Calculated properties

Formula & Space group & Method & Calculated energy gap [eV] & observed \\
\hline
TiZrBa2O6 & Fm-3m & LDA & 2.31 & TiZrBa2O6 (alloy, Pm-3m): band gap 3.3 eV (diffuse reflectance) \\